Computed values

1. Ta$_{2}$NbSi$_{6}$ [#21], +3% (001) biaxial strain: TPSS DOS within ~0.2 eV of E$_{F}$ 0.341 states/eV per atom
2. B2 AuLi: DFT (LDA) DOS within ~0.2 eV of E$_{F}$ 0.265 states/eV per atom, mean Fermi velocity ⟨v$_{F}$⟩ 8.312 10⁵ m/s
3. transjordanite (dinickel phosphide): WC DOS within ~0.2 eV of E$_{F}$ 0.609 states/eV per atom
4. CoNi$_{3}$Si$_{4}$ [#6], +2% strain applied along the [010] axis: r2SCAN+rVV10 DOS within ~0.2 eV of E$_{F}$ 0.273 states/eV per atom
5. CoAg2Al [P3m1], at 5 GPa: DFT-PBE DOS within ~0.2 eV of E$_{F}$ 0.614 states/eV per atom, mean Fermi velocity ⟨v$_{F}$⟩ 4.072 10⁵ m/s
6. RuCoNiSi$_{6}$ [#156], +0.75% shear deformation between [11$\bar{2}$0] and [0001]: optB88-vdW DOS within ~0.2 eV of E$_{F}$ 0.362 states/eV per atom
7. Fe$_{2}$CoCu [#10], +3.6% (001) biaxial strain, out-of-plane dimension fixed: DFT-PBE DOS within ~0.2 eV of E$_{F}$ 0.952 states/eV per atom, mean Fermi velocity ⟨v$_{F}$⟩ 2.781 10⁵ m/s, spin polarisation of the electronic states near the Fermi level -62.71 %, largest local magnetic moment (spin contribution) 2.666 μB, elastic strain energy 32.63 meV/atom, ⟨σ$_{∥}$⟩ (tension positive) 11.41 GPa
8. Sc$_{2}$In [#194], -3.6% (10$\bar{1}$0) biaxial strain, out-of-plane dimension fixed: WC DOS within ~0.2 eV of E$_{F}$ 1.322 states/eV per atom, elastic strain energy 33.23 meV/atom, ⟨σ$_{∥}$⟩ (tension positive) -7.221 GPa
9. Fe$_{4}$CoNi$_{3}$ [#139]: DFT-r2SCAN DOS within ~0.2 eV of E$_{F}$ 0.705 states/eV per atom, spin polarisation of the electronic states near the Fermi level -63.71 %, largest local magnetic moment (spin contribution) 2.812 μB
10. NiSnN2 [P3m1]: BLYP DOS within ~0.2 eV of E$_{F}$ 0.646 states/eV per atom, mean Fermi velocity ⟨v$_{F}$⟩ 2.839 10⁵ m/s
11. Hf3S2Se3Te [P3m1], +1.2% biaxial strain in the (0001) plane: PBE+D3(BJ) (remark: doubtful) DOS within ~0.2 eV of E$_{F}$ 0.145 states/eV per atom
12. Mn$_{2}$NiGaN [#123], +5.4% shear deformation between [001] and [100]: vdW-DF-cx DOS within ~0.2 eV of E$_{F}$ 0.565 states/eV per atom, spin polarisation of the electronic states near the Fermi level -4.17 %, largest local magnetic moment (spin contribution) 1.614 μB, elastic strain energy 6.231 meV/atom, shear stress τ 3.618 GPa
13. 2H-niobium disulphide [#194], at a pressure of 6 GPa: GFN1-xTB (tight binding) DOS within ~0.2 eV of E$_{F}$ 1.306 states/eV per atom
14. Ag$_{3}$In [#164]: DFT-PBEsol DOS within ~0.2 eV of E$_{F}$ 0.292 states/eV per atom, mean Fermi velocity ⟨v$_{F}$⟩ 10.83 10⁵ m/s
15. zinc-blende indium bismuthide, +1% (110) biaxial strain: DFT-PBEsol (remark: doubtful) DOS within ~0.2 eV of E$_{F}$ 0.095 states/eV per atom, elastic strain energy 0.961 meV/atom
16. HfGeN$_{2}$ [#123]: DFT (LDA) DOS within ~0.2 eV of E$_{F}$ 0.369 states/eV per atom, mean Fermi velocity ⟨v$_{F}$⟩ 7.343 10⁵ m/s
17. Zn4Fe4CO [Pmmm]: DFT-PBEsol DOS within ~0.2 eV of E$_{F}$ 0.785 states/eV per atom, spin polarisation of the electronic states near the Fermi level -53.70 %, largest local magnetic moment (spin contribution) 2.646 μB
18. tetragonal SRO [#140], +1.5% (110) biaxial strain: SCAN DOS within ~0.2 eV of E$_{F}$ 0.258 states/eV per atom, spin polarisation of the electronic states near the Fermi level -92.52 %, largest local magnetic moment (spin contribution) 1.418 μB; vs lab value: unstrained SrRuO3 (Pnma): ordered moment 1.4 μB (for Ru, neutron powder diffraction)
19. RhCu [#51], under uniaxial strain of +2.4% in the [010] direction, other dimensions fixed: DFT-PBEsol DOS within ~0.2 eV of E$_{F}$ 1.322 states/eV per atom, mean Fermi velocity ⟨v$_{F}$⟩ 2.490 10⁵ m/s, spin polarisation of the electronic states near the Fermi level -13.15 %, largest local magnetic moment (spin contribution) 0.658 μB
20. AuIn$_{3}$ [#12], -2.25% (001) biaxial strain: DFT-PBEsol DOS within ~0.2 eV of E$_{F}$ 0.389 states/eV per atom, ⟨σ$_{∥}$⟩ (tension positive) -1.179 GPa
21. MnZn [#221]: DFT-PBE DOS within ~0.2 eV of E$_{F}$ 0.744 states/eV per atom, spin polarisation of the electronic states near the Fermi level -43.16 %, stiffness matrix element C11 60.21 GPa, stiffness matrix element C12 60.52 GPa, stiffness matrix element C44 92.74 GPa, largest local magnetic moment (spin contribution) 3.558 μB; vs lab value: Mn0.50Zn0.50 (alloy, β1, CsCl type, Pm-3m): ordered moment 3.4 μB (for Mn, canted, total Mn moment, neutron diffraction)
22. TiPt$_{2}$NiSi$_{4}$ [#6], +2.4% (010) biaxial strain, out-of-plane dimension fixed: DFT-r2SCAN DOS within ~0.2 eV of E$_{F}$ 0.544 states/eV per atom
23. silicon carbide [#194]: DFT-PBEsol DOS within ~0.2 eV of E$_{F}$ 0.108 states/eV per atom
24. Nb$_{2}$CuAl [#47], +2% (001) biaxial strain: LDA (VWN) DOS within ~0.2 eV of E$_{F}$ 0.700 states/eV per atom, mean Fermi velocity ⟨v$_{F}$⟩ 3.675 10⁵ m/s